First-principles data

[HSE] SnCl2·H2O (space group P2_12_12_1): computed band-gap energy = 4.24 eV
[HSE] KGe5As5P2 (space group C2/m): computed band-gap energy = 1.29 eV
[r²SCAN] cesium tetrafluoroaluminate (space group I4_1/a): computed band-gap energy = 7.89 eV
[HSE] LiMnAs (space group R-3m): computed band-gap energy = 1.09 eV
[r²SCAN] platinum(II) sulfate (space group P4_2/m): computed band-gap energy = 2.64 eV
[r²SCAN] PaTe (space group R-3m): computed band-gap energy = 0.00 eV
[HSE06+D3] InAlSe3 (space group Cmc21): computed band-gap energy = 2.06 eV
[HSE] TlCuO (space group I-4m2): computed band-gap energy = 1.45 eV
[HSE] Cs4KLiGa2F12 (space group R-3m): computed band-gap energy = 8.69 eV
[HSE] Tl2Ba2O5 (space group Pnma): computed band-gap energy = 1.24 eV
[r²SCAN+rVV10] LuTe2 (space group Immm): computed band-gap energy = 0.00 eV
[HSE] strontium thorate (space group Pm-3m): computed band-gap energy = 3.41 eV
[HSE] germania (space group I-42d): computed band-gap energy = 5.78 eV [experimental value: GeO2 (rutile, P42/mnm): band gap = 4.6 eV]
[GGA-PBE] TaIrGe (space group I4mm): computed band-gap energy = 0.00 eV [experimental value: TaIrGe (cubic half-Heusler (LiAlSi-type), F-43m): band gap = 1.64 eV (ceramic, 300 K, UV-vis diffuse reflectance)]
[HSE] CFC-13 (space group Cmc2_1): computed band-gap energy = 8.60 eV
[HSE] KTlO2 (space group R-3m): computed band-gap energy = 2.08 eV